Calculations on FeCoPtNi [Pmmm] (+1.6% biaxial strain in the (001) plane, other dimensions held) with PW91 yield a net magnetization of 1.41 Bohr magnetons per atom. As measured, unstrained FeCoPtNi (alloy, Fm-3m) has a saturation moment per atom of 1.452 μB (50 K, isothermal magnetization).

Calculations on Bi$_{3}$MnO$_{6}$ [P31c, #159] with PBE+U yield a lattice constant a of 7.699 Å and a cell length c of 6.143 Å.

Calculations on AgBSi [P6$_{3}$/mmc, #194] (at 10 GPa) with DFT-PBE yield a theoretical bandgap energy of 0.00 eV.

Calculations on MoCrS$_{2}$Se$_{2}$ [P3m1, #156] with rev-vdW-DF2 yield an average volume per atom of 18.5 Å^3/atom.

Calculations on Na$_{2}$CO$_{3}$ [C2/m, #12] (-1.5% biaxial strain in the (001) plane) with PBE0@PBE yield a theoretical bandgap energy of 6.48 eV.

With MACE-MPA-0 (machine-learned potential), we obtain for In$_{2}$GaAlSb$_{4}$ [P$\bar{4}$2m, #111] a frequency of the lowest Γ-point optical mode (negative values denote imaginary frequencies) of 43.26 1/cm.

Calculations on PtNi3Ge2Si2 [Pm] (+1% uniaxial strain along [010], other dimensions held) with DFT (LDA) yield a theoretical bandgap energy of 0.00 eV.

With PET-OMat-S (machine-learned potential), we obtain for YGa2N3 [P21/m] an average volume per atom of 13.4 Å^3/atom.

With DFT-HSE06, we obtain for CuAlSi$_{2}$O$_{6}$ [C2/c, #15] a theoretical minimum direct energy gap of 4.475 eV.

With DFT-r2SCAN, we obtain for Sr$_{2}$MgGe$_{2}$O$_{7}$ [P$\bar{4}$2$_{1}$m, #113] (-0.5% uniaxial strain along [001]) a strain-induced change in total energy of 0.204 meV per atom and an axial stress under uniaxial loading (tensile positive) of -0.584 GPa.

Calculations on CsCl-type RuSi with DFT-PBE yield a bulk modulus of 254 GPa.

With GFN1-xTB (tight binding), we obtain for Al8P7As [Cm] (remark: without LO-TO splitting) a highest phonon wavenumber at q = 0 (without LO–TO splitting) of 414 1/cm.

Calculations on Pd$_{6}$SiGe$_{2}$ [P$\bar{6}$, #174] with PET-OMat-S (machine-learned potential) yield a heat of formation of -0.58 eV/atom.

With DFT-PBE, we obtain for HfNiGe$_{2}$Si$_{2}$ [F222, #22] an average volume per atom of 15.8 Å^3/atom.

Calculations on rock-salt TiC [Fm$\bar{3}$m, #225] with DFT-PBEsol yield an electronic DOS in a window of about ±0.2 eV centered on the Fermi energy of 0.151 states/eV per atom, a mean Fermi velocity ⟨v$_{F}$⟩ of 5.622 10⁵ m/s, a modulus of rigidity (Hill average) of 187.8 GPa, an E$_{Hill}$ of 457.4 GPa, a c$_{11}$ of 560.9 GPa and a c$_{12}$ of 124.5 GPa. When TiC (Fm-3m) is measured, the shear modulus is 186 GPa (single crystal, 298 K, carbon-deficient, C/Ti 0.91), the Young's modulus is 450 GPa, the C11 is 500 GPa (NaCl structure) and the C12 is 110 GPa (single crystal).

Calculations on BaFeF$_{4}$ [Cmc2$_{1}$, #36] (spins ferromagnetic) with DFT-PBE yield a lattice constant a of 4.344 Å, a b lattice parameter of 15.21 Å, a cell length c of 5.803 Å, a ρ of 4.664 g/cm^3 and a mean distance to the closest neighbouring atom of 2.151 Å. In the lab, BaFeF4 (Cmc21) shows a = 4.24, b = 14.873, c = 5.834 Å (diffraction, on the paper's own axes) and a density of 4.74 g/cm³.